Calculated properties

| Crystal | Symmetry | System | Functional | Remark | Result | experiment |
|---|---|---|---|---|---|---|
| ordered In₀.₆Ga₀.₄P₀.₆Sb₀.₄ | R3m, rhombohedral | under uniaxial strain of +3% in the [11̄00] direction | PBEsol0+SOC | - | elastic strain energy 7.013 meV atom⁻¹; uniaxial stress σ (positive in tension) 2.464 GPa | - |
| LaAu2Zn2 | I4/mmm | - | DFT (r2SCAN) | - | calculated bandgap energy 0.0 eV | - |
| wolframite-type InVO4 | P2/c | -1.5% biaxial strain in the (001) plane | DFT-PBEsol | - | elastic strain energy 4.340 meV atom⁻¹; average in-plane stress (tensile positive) -4.314 GPa | - |
| Ag1 Au1 Br3 Cl1 | Cc, monoclinic | - | HSE06+D3(BJ) | - | hole effective mass (harmonic mean over directions) 0.834 mₑ; mixing energy relative to AgAuCl₄ and AgAuBr₄ in the C2/c structure 2.505 meV atom⁻¹ | - |
| ordered HgSe₀.₂₅S₀.₅Te₀.₂₅ | Pm, monoclinic | - | DFT (LDA) | - | mean atomic volume 28 Å3/atom | - |
| HfTiZn2 | Fm-3m | - | DFT-PBEsol | without LO-TO splitting | highest optical phonon frequency at Γ 223 cm-1 | - |
| As1 Br1 Se1 | P2₁/m, monoclinic | - | DFT (r2SCAN) | - | hole effective mass (harmonic mean over directions) 1.147 mₑ | - |
| 27R-silicon carbide | - | under uniaxial strain of -1.5% in the [11̄00] direction | non-SCC DFTB (tight binding) | without LO-TO splitting | highest optical phonon frequency at Γ 836 cm-1 | unstrained SiC (3C (zinc blende), F-43m): highest zone-centre phonon = 797.5 cm⁻¹ (292 K, FTIR reflectance) |
| Br1 H4 I1 Li1 Na1 O2 | Pm, monoclinic | - | r²SCAN+D3(BJ) | without LO-TO splitting | highest optical phonon frequency at Γ 3564 cm-1 | - |
| Cd1 F6 Na1 Rb1 | P312, trigonal | - | DFT (LDA) | - | near-Fermi-level density of states (DOS, window half-width ≈ 0.2 eV) 1.186 states/eV per atom | - |
| Al1 B1 N2 | R3m, rhombohedral | - | DFT (r2SCAN) | without LO-TO splitting | highest optical phonon frequency at Γ 1166 cm-1 | - |
| Pb2 Se3 Sn1 | P3̄m1, trigonal | - | HISS+SOC | - | mean atomic volume 28 Å3/atom | - |
| N6 Ta2 Ti1 W3 | P3m1, trigonal | - | PET-OMat-S (machine-learned potential) | - | incompressibility 325 GPa | - |
| Cd1 Ir1 Sr2 | Cm, monoclinic | +0.75% (001) biaxial strain | hybrid DFT (HSE06) | - | mean atomic volume 36 Å3/atom | - |
| HfS3 | P21/m | -4.5% uniaxial strain along [010] | r²SCAN+D3(BJ) | - | unit-cell edge length a 5.124 angstrom; b-axis length 3.423 angstrom; length of lattice vector c 9.067 angstrom; density 5.782 g cm⁻³; average nearest-neighbor distance ⟨dNN⟩ 2.309 angstrom; minimum distance from Hf to its nearest neighbors 2.546 angstrom | HfS3 (P21/m): a = 5.092, b = 3.595, c = 8.967 Å (diffraction, on the paper's own axes); unstrained HfS3 (P21/m): density = 5.7 g/cm³ |
| Ga2 Se2 Te1 | I4₁md, tetragonal | under uniaxial strain of -0.5% in the [001] direction | B3PW91 | - | mean atomic volume 30 Å3/atom | unstrained Ga2 Se2 Te1 (I41md): volume = 28.26 Å³/atom (diffraction) |